Computed values

B7AsO12 (space group P21/c, monoclinic) / HSE06 / calculated E_gap: 7.0 eV
CuAu2TaTe4 (space group I222, orthorhombic) / HSE06 with spin-orbit coupling / calculated E_gap: 0.6 eV
Ca12Cr11TaO48 (space group C222, orthorhombic) / r²SCANh / heat of formation: -2.4 eV per atom
BaScS2 (space group R-3m, rhombohedral) / r2SCAN / density: 4.32 g/cm^3 / signed distance to the hull of all other phases (positive above): 101 meV/atom / cohesive energy of the solid: 5.17 eV per atom / D(EF): 0.44 per eV per atom
Ca15Pd(O2)16 (space group I4/mmm) / r2SCAN / heat of formation: -1.9 eV per atom
Ca2OSe (space group Pmmm, orthorhombic) / HSEsol / cell volume per atom: 20 Å^3/atom
NaHf3TaC3S2 (space group R3m, rhombohedral), (0001) surface / the study of adsorption in HSE06+D4 (starting from r²SCAN's structures) (remark: on one of two sides that nearly tie) / HSE06-D4 Ead of O: 1.64 eV
AcAl4 (space group P-6m2, hexagonal) / r2SCAN / bulk modulus B: 66 GPa
La7Cu16InO32 (space group P2, monoclinic) / HSE06 / calculated E_gap: 2.1 eV
Ti2SiB2 (space group Cmmm, orthorhombic) / r2SCAN / heat of formation: -0.8 eV per atom
Sr4BiO7 (space group P21, monoclinic), (001) surface / r²SCAN+rVV10 (remark: about 0.9 eV more on a face of like energy) / electron affinity at the semilocal level: 3.16 eV / ionization energy (IE) calculated with a semilocal XC functional: 4.30 eV
Ba2ZnGaAsO3 (space group P21/c, monoclinic) / the study of doping limits (r²SCAN, against HSE06's band edges) / p-type Fermi level limit above Ev: -0.72 eV / n-type Fermi-level pinning position below the conduction band edge: 0.57 eV
KLi2AgP2O7 (space group C2221, orthorhombic) / r²SCAN+rVV10 / heat of formation: -2.3 eV per atom
MoO3 (space group P63/m) / HSE06 / calculated direct gap Eg^dir: 4.45 eV [experiment: MoO3 (orthorhombic alpha-MoO3, Pnma): smallest direct gap 3.2 eV (nanostructure, diffuse reflectance spectroscopy)]
rhombohedral C60 polymer (carbon), (10-14) surface / r²SCAN+rVV10 / electron affinity at the semilocal level: 4.45 eV / ionization energy (IE) calculated with a semilocal XC functional: 5.24 eV [experiment: C (diamond, Fd-3m): electron affinity -1.3 eV (hydrogen-terminated surface); C70 (fullerite): ionisation energy 6.4 eV (UPS)]
BiAl2O3F3 (space group P63cm, hexagonal) / r²SCAN+D4 / cell volume per atom: 12 Å^3/atom
rhombohedral lanthanum aluminum oxide (space group R-3c, rhombohedral) / TASK / calculated TASK band gap indirectness (E_dir − Eg): 0.05 eV
Li2TiN2 (space group P-3m1, trigonal), (0001) surface / r2SCAN / surface energy σ: 0.4 J m⁻²
Co9Ge2Si (space group Immm, orthorhombic), (001) surface / r2SCAN / vacuum work function: 4.9 eV
Ni2NbIn (space group Fm-3m, cubic) / r2SCAN / cell volume per atom: 14 Å^3/atom
La3PrSi4O5N6 (space group P213, cubic) / HSE06 (remark: 4f levels left out) / calculated direct gap Eg^dir: 4.80 eV
Ho3Pt2 (space group R-3, rhombohedral), (10-10) surface / r2SCAN / surface energy σ: 1.1 J m⁻²
NiPd2Sn6 (space group P-3m1) / r2SCAN / modulus of rigidity (G): 26 GPa / E: 72 GPa
Ir10Be3Ga7 (space group P4mm) / r2SCAN / cell volume per atom: 13 Å^3/atom
CsLaTh2O6 (space group P21/m), (010) surface, atoms: as cut / r2SCAN / ionization energy (IE) calculated with a semilocal XC functional: 4.43 eV / electron affinity at the semilocal level: 0.92 eV
KNdTe2 (space group R-3m), start: r²SCAN / G₀W₀@r²SCAN (remark: 4f levels left out) / minimum direct G0W0 band gap (r2SCAN starting point): 3.41 eV / Eg,dir − Eg (G0W0 on r2SCAN): 0.75 eV
Ca2BeAs2 (space group Ibam, orthorhombic) / r²SCAN+rVV10 / cell volume per atom: 22 Å^3/atom
BiW2S4Cl2F (space group P1) / r2SCAN / bulk modulus B: 23 GPa
anatase hafnium dioxide / the RPA on two polymorphs (on r²SCAN's orbitals) / RPA energy relative to the other polymorph: 47 meV/atom
Ba3Ge2H2O6 (space group R-3m, rhombohedral) / r²SCAN+rVV10 / cell volume per atom: 16 Å^3/atom
B37N35 (space group Pm, monoclinic) / r²SCANh / magnetic moment per atom: 0.0 μB/atom
Ca4SiTe2 (space group Pnma, orthorhombic), (001) surface / r2SCAN / surface energy σ: 0.5 J m⁻²